Simulation summary

Crystal, Space group, Functional, Result, experiment
ScZrRhCu, "F-43m, no. 216", HISS, C44 48.62 GPa; Poisson's ratio (Hill) 0.350; isotropic aggregate VP 5.278 km/s; transverse wave speed cT in a polycrystalline solid 2.532 km/s; Debye temperature ΘD from the average sound velocity 328.3 K, -
PbSnO3, "R-3, no. 148", v2-sregTM, theoretical Eg (direct) 3.332 eV, "PbSnO3 (Fd-3m): band gap = 2.8 eV (powder, UV-vis diffuse reflectance)"